{"compound": "TiOF₂ (titanium oxydifluoride)", "space_group": "P2/m", "method": "DFT-r2SCAN", "magnetic moment [μB/atom]": 0.00}
{"compound": "ZnCN₂ (zinc cyanamide)", "space_group": "I4̄m2", "expt.": "ZnCN2 (I-42d): volume 13.16 Å³/atom (293 K, diffraction)", "method": "DFT-r2SCAN", "average volume per atom [Å^3/atom]": 13.0}